Calculated properties

B2 ruthenium aluminide by GGA-PBE → DOS near EF (about ±0.2 eV) 0.775 states/eV per atom, ⟨vF⟩ 5.665 10⁵ m/s
rock-salt titanium mononitride [Fm-3m] by GGA-PBE → DOS near EF (about ±0.2 eV) 0.408 states/eV per atom, ⟨vF⟩ 7.225 10⁵ m/s
MoSe3TeW [P3m1], neutral Se_Mo, 24 atoms per supercell, pure elements as reference by GGA-PBEsol (remark: doubtful: it includes the strain energy of another functional's geometry) → E_f 4.48 eV
ordered In0.5Ga0.5S [Pmn21], (100) surface plane, 3.8-Å-thick slab by HSEsol → calculated energy band gap 1.85 eV
ordered GeS0.5Se0.5 [P21/m], two-dimensional structure, 2 monolayers by HSE06@PBE → calculated direct gap Eg,dir 1.835 eV [experiment: bulk GeS0.5Se0.5 (alloy, Pnma): smallest direct gap 1.38 eV (polarised absorption and photoreflectance)]
In4Al2P3Sb3 [P3m1], Si substituting for Al (next to 4 Sb), 1 in 6 by DFT-LDA → calculated E_gap (HOMO-LUMO) 0.000 eV
Cd2Hg3S3Te3Zn [Cm], (010) surface plane, 13.0-Å-thick slab by r2SCAN+rVV10 → CBM depth below vacuum 4.72 eV
strontium calcium rhenium sulfide Sr2CaReS6 [I4/m] by PET-OMat-S (machine-learned potential) → average volume per atom 23.8 A^3/atom